{"compound": "PdCrHf2", "space_group": "Fm-3m", "method": "HSE06 hybrid DFT", "remark": "without LO-TO splitting", "highest phonon wavenumber at q = 0 (without LO–TO splitting) [1/cm]": 217}
{"compound": "CuPd2V", "space_group": "I4/mmm", "method": "HSE06 hybrid DFT", "calculated energy band gap [eV]": 0.00}
{"compound": "LiAg2NbS4", "space_group": "P-42m", "method": "DFT (PBEsol)", "single-crystal elastic constant C44 [GPa]": 4.77, "highest Γ-point phonon frequency of the simulation cell [1/cm]": 439.3, "Hill-averaged Poisson ratio": 0.279, "longitudinal sound velocity v_l (polycrystalline) [km/s]": 3.174, "transverse sound velocity v_t of the polycrystalline aggregate [km/s]": 1.757, "Debye temperature from elastic constants [K]": 196.0}
{"compound": "BaB2SiSe6", "space_group": "P1", "method": "r2SCAN meta-GGA", "remark": "without LO-TO splitting", "highest phonon wavenumber at q = 0 (without LO–TO splitting) [1/cm]": 625}
{"compound": "MgHg4S4Te", "space_group": "Imm2", "method": "PET-MAD-S 1.6 (machine-learned potential)", "atomic volume [Å^3/atom]": 27.1}
{"compound": "RbAgMgCl4", "space_group": "I4mm", "method": "DFT (PBEsol)", "calculated lowest direct bandgap [eV]": 2.869}
{"compound": "Ag3InGa2O6", "space_group": "C2/m", "method": "r2SCAN meta-GGA", "crystal density [g/cm^3]": 7.237, "average nearest-neighbor distance [Å]": 2.043, "unit cell dimension a [Å]": 5.346, "cell length b [Å]": 9.262, "c-axis lattice parameter [Å]": 6.495, "angle between the a and c axes of the conventional cell [degrees]": 105.9}
{"compound": "SrCo2Ge2", "space_group": "Fmmm", "method": "HSEsol", "density of states within about 0.4 eV of the Fermi energy [states/eV per atom]": 0.225}
{"compound": "K2TeBr4", "space_group": "I4/mmm", "method": "DFT (PBEsol)", "CBM effective mass [m_e]": 0.54}
{"compound": "Ga2In2Se3Te", "space_group": "Cm", "system": "biaxially strained by -1% in the (100) plane", "method": "rVV10", "atomic volume [Å^3/atom]": 29.3}
{"compound": "Mg4HgS2Te3", "space_group": "R3m", "method": "r²SCAN+rVV10", "remark": "doubtful: it includes the strain energy of another functional's geometry", "ΔH_f [eV/atom]": -1.04}
{"compound": "Pd2NiO4", "space_group": "Cmmm", "method": "optB86b-vdW+SOC", "density of states within about 0.4 eV of the Fermi energy [states/eV per atom]": 0.629}
{"compound": "Al4SrO7", "space_group": "C2/c", "system": "biaxially strained by +1% in the (001) plane", "method": "r2SCAN meta-GGA", "lowest q = 0 optical phonon frequency ν_opt (minus sign if imaginary) [1/cm]": 101.1, "average electronic part of the relative permittivity": 2.652, "static refractive index n(0) averaged over directions": 1.629, "experiment": "unstrained Al4SrO7 (C2/c): refractive index 1.614 (at 589 nm, least principal value)"}
{"compound": "Au3Ag3H4F2", "space_group": "Cm", "method": "vdW-DF2", "atomic volume [Å^3/atom]": 16.4}
{"compound": "In2Ga2As3Sb", "space_group": "R3m", "method": "vdW-DF-C09", "ΔH_f [eV/atom]": -0.18}
{"compound": "Nb3Mo3RuRh", "space_group": "Pmm2", "method": "HSEsol", "density of states within about 0.2 eV of the Fermi energy [states/eV per atom]": 0.743}
{"compound": "Sc2GaP", "space_group": "Cmcm", "method": "HSE06 hybrid DFT", "atomic volume [Å^3/atom]": 19.5}
{"compound": "ZrTiV10", "space_group": "C2/m", "method": "WC", "density of states within about 0.4 eV of the Fermi energy [states/eV per atom]": 1.642}
{"compound": "Ti4AgZn", "space_group": "P4/mmm", "method": "r²SCAN+D3(BJ)", "atomic volume [Å^3/atom]": 16.2}
{"compound": "CoTa4Ge", "space_group": "I422", "method": "vdW-DF3-opt2", "density of states within about 0.4 eV of the Fermi energy [states/eV per atom]": 0.837}
{"compound": "Cd2AgZn", "space_group": "P4mm", "method": "DFT (PBEsol)", "lowest q = 0 optical phonon frequency ν_opt (minus sign if imaginary) [1/cm]": 67.94}
{"compound": "Rb2PdF6", "space_group": "P-3m1", "system": "at 5 GPa", "method": "AM05", "average electronic part of the relative permittivity": 2.751, "static refractive index n(0) averaged over directions": 1.659, "refractive index difference n_e − n_o": -0.046}
{"compound": "CoNiGeSi", "space_group": "Pmc21", "method": "SevenNet-0 (machine-learned potential)", "K_0 [GPa]": 161}
{"compound": "Cu3N", "space_group": "Pm-3m", "system": "biaxially strained by +1.6% in the (110) plane", "method": "MACE-MPA-0 (machine-learned potential)", "atomic volume [Å^3/atom]": 14.1, "experiment": "unstrained Cu3N (Pm-3m): volume 13.87 Å³/atom (diffraction)"}